Simulation summary

At the rev-vdW-DF2 level, WMoSeTe3 (space group P3m1) shows a volume of 24.3 A^3/atom.
According to LDA, In2GaTe2Se (space group No. 71) (at 1 GPa) has a volume of 25.3 A^3/atom.
At the PBE level, Ga2AlP2As (space group No. 156) shows a volume of 21.8 A^3/atom.
At the GFN1-xTB (tight binding) level, ordered Al0.25Ga0.75N (space group No. 7) shows a volume of 12.8 A^3/atom.
According to PBE+D3(BJ), TiPtSe2Te2 (space group No. 156) (+0.75% biaxial strain in the (0001) plane) has a volume of 23.1 A^3/atom.
According to PBE, Rb2MoCl6 (space group Fm-3m) has a volume of 29.1 A^3/atom.
According to PBEsol, AlCo (space group No. 166) has a volume of 12.0 A^3/atom.
According to PBE, orthorhombic dinickel germanide has a volume of 12.0 A^3/atom.
According to PBE, zincblende gallium mononitride has a volume of 11.8 A^3/atom. When GaN (P63mc) is measured, the volume is 11.52 Å³/atom (diffraction).
According to PBEsol, ordered Al0.5Ga0.5P (space group No. 115) (-2% biaxial strain in the (001) plane) has a volume of 19.8 A^3/atom.
According to PBEsol, NbFeB (space group No. 189) has a volume of 10.7 A^3/atom. Experimentally, it has a volume of 11.22 Å³/atom (diffraction).
At the PBE level, SnO2 (space group P42/nmc) shows a volume of 12.1 A^3/atom. Experimentally, SnO2 (P42/mnm) has a volume of 11.92 Å³/atom (diffraction).